{"formula": "Mo6PtAl", "sg": "Pm-3", "case": "(110) plane strained biaxially by +0.8%", "xc": "PET-OMat-S (machine-learned potential)", "volume [Å³/atom]": 15.7}
{"formula": "Cs2PbF6", "sg": "Fm-3m", "xc": "PBE+D3", "remark": "without LO-TO splitting", "top optical phonon [cm-1]": 451}
{"formula": "Pb4SnSe5", "sg": "I4/mmm", "case": "+1.6% strain along [001], no Poisson relaxation", "xc": "GGA-PBE", "energy relative to the unstrained cell [meV/atom]": 2.523, "uniaxial stress, positive in tension [GPa]": 1.674}
{"formula": "Rb3ScCl6", "sg": "Fm-3m", "xc": "PET-OMat-S (machine-learned potential)", "volume [Å³/atom]": 35.1, "expt.": "volume = 30.52 Å³/atom (293 K, diffraction)"}